Simulation summary

LaZnPO in R-3m, #166 (-3% [11-20] uniaxial strain) was studied in MACE-MPA-0 (machine-learned potential) (remark: without LO-TO splitting), where its ω_max(Γ) equals 388 1/cm. Within DFT (LDA), zirconium(IV) telluride (ZrTe2) in R-3m, #166 (remark: without LO-TO splitting) is found to have an ω_max(Γ) of 218 1/cm. Sr2MgS3 in P-3m1, #164 was studied in DFT-r2SCAN (remark: without LO-TO splitting), where its ω_max(Γ) equals 316 1/cm. Within rVV10, Pt4S2Se5Te in P3m1, #156 ((0001) biaxial strain, ε = +1%) (remark: without LO-TO splitting) is found to have an ω_max(Γ) of 278 1/cm. Within DFT-PBEsol, Sr2Ir3Ag in R-3m (remark: without LO-TO splitting) is found to have an ω_max(Γ) of 208 1/cm. Within SOGGA11, CaAlAsO in P6_3mc, #186 (remark: without LO-TO splitting) is found to have an ω_max(Γ) of 783 1/cm. CaCu2C2 in Fddd was studied in DFT-PBEsol (remark: without LO-TO splitting), where its ω_max(Γ) equals 674 1/cm. Within DFT-PBEsol, KHO in Cmc2_1, #36 (remark: without LO-TO splitting) is found to have an ω_max(Γ) of 3236 1/cm. ε-indium sulphide ((11-20) biaxial strain, ε = -3%) was studied in PBEsol+D3 (remark: without LO-TO splitting), where its ω_max(Γ) equals 370 1/cm. In the lab, unstrained In2S3 (tetragonal defect spinel, I41/amd) shows a highest zone-centre phonon of 367 cm⁻¹ (Raman scattering). dimagnesium silicate (Mg2SiO4) in I-42d, #122 (pressure: 6 GPa) was studied in r2SCAN+D3(BJ)-ATM (remark: without LO-TO splitting), where its ω_max(Γ) equals 987 1/cm. Experiment gives Mg2SiO4 (Fd-3m) at ambient pressure a highest zone-centre phonon of 834 cm⁻¹ (Raman). Within PET-OMAD-S (machine-learned potential), Sc3TlC in Pm-3m, #221 (remark: without LO-TO splitting) is found to have an ω_max(Γ) of 437 1/cm. V2SiO5 in I41/amd (-4.5% uniaxial strain along [001]) was studied in DFT-r2SCAN (remark: without LO-TO splitting), where its ω_max(Γ) equals 982 1/cm. Within HSEsol, LiZrSe2 in P-3m1, #164 (-0.75% [0001] uniaxial strain) (remark: without LO-TO splitting) is found to have an ω_max(Γ) of 346 1/cm. CsHF in C2/m (at 4.5 GPa) was studied in DFT-PBEsol (remark: without LO-TO splitting), where its ω_max(Γ) equals 3935 1/cm. nickel disilicide (NiSi2) in Fm-3m, #225 ((111) biaxial strain, ε = +1.2%) was studied in MACE-MPA-0 (machine-learned potential) (remark: without LO-TO splitting), where its ω_max(Γ) equals 275 1/cm. K4NiSb2S8 in P-1, #2 (in the K4NiP2S8 lattice) was studied in DFT-HSE06 (remark: without LO-TO splitting), where its ω_max(Γ) equals 424 1/cm. Within rigid-ion Morse (force field), SrCu2O2 in I41/amd (remark: doubtful: it relaxed to a cell whose proportions differ from the given one's by over 8%; without LO-TO splitting) is found to have an ω_max(Γ) of 674 1/cm. Within DFT-r2SCAN, InAlSe2 in C2/c (remark: without LO-TO splitting) is found to have an ω_max(Γ) of 424 1/cm. Within PET-OMAD-S (machine-learned potential), Ag2ZnSiSSe3 in Cm (-0.8% biaxial strain in the (100) plane) (remark: without LO-TO splitting) is found to have an ω_max(Γ) of 463 1/cm. Within DFT-PBEsol, Zr2InS in R3m, #160 (remark: without LO-TO splitting) is found to have an ω_max(Γ) of 388 1/cm. Within DFT-PBEsol, In3GaAs3Sb in Pmm2, #25 (remark: without LO-TO splitting) is found to have an ω_max(Γ) of 236 1/cm. Within DFT-PBEsol, Mo2AlC in R-3m, #166 (in the Ti2AlC lattice) (remark: without LO-TO splitting) is found to have an ω_max(Γ) of 622 1/cm. Fe2Pt in Cmmm, #65 was studied in DFT-PBEsol (remark: without LO-TO splitting), where its ω_max(Γ) equals 270 1/cm. copper(II) oxide (CuO) in P4_2/mmc, #131 (-1.6% [100] uniaxial strain) was studied in WC (remark: without LO-TO splitting), where its ω_max(Γ) equals 546 1/cm. When unstrained CuO (monoclinic (tenorite), C2/c) is measured, the highest zone-centre phonon is 625 cm⁻¹ (powder, 300 K, Raman spectroscopy). Within DFT-PBEsol, Ta4NiAl in I422, #97 (remark: without LO-TO splitting) is found to have an ω_max(Γ) of 419 1/cm. Lu4C3 in I-43d, #220 (in the Sc4C3 lattice) was studied in DFT-r2SCAN (remark: without LO-TO splitting), where its ω_max(Γ) equals 628 1/cm. Within DFT-r2SCAN, FePtNi2 in P4/mmm (remark: without LO-TO splitting) is found to have an ω_max(Γ) of 250 1/cm. LaYSbN2 in I4mm, #107 was studied in DFT-PBEsol (remark: without LO-TO splitting), where its ω_max(Γ) equals 476 1/cm. Within DFT-PBEsol, C15 TaV2 in Fd-3m, #227 ((111) biaxial strain, ε = -0.8%) (remark: without LO-TO splitting) is found to have an ω_max(Γ) of 376 1/cm. Rh3Al5 in P-6m2, #187 was studied in PET-OMat-S (machine-learned potential) (remark: without LO-TO splitting), where its ω_max(Γ) equals 345 1/cm. TlGaSSe in P6_3mc, #186 (+3.6% equibiaxial strain in (0001), other strain components zero) was studied in r2SCAN+D3(BJ) (remark: without LO-TO splitting), where its ω_max(Γ) equals 263 1/cm. Within DFT-r2SCAN, AgHg2InSe4 in I-42m, #121 ((001) biaxial strain, ε = -1%) (remark: without LO-TO splitting) is found to have an ω_max(Γ) of 201 1/cm.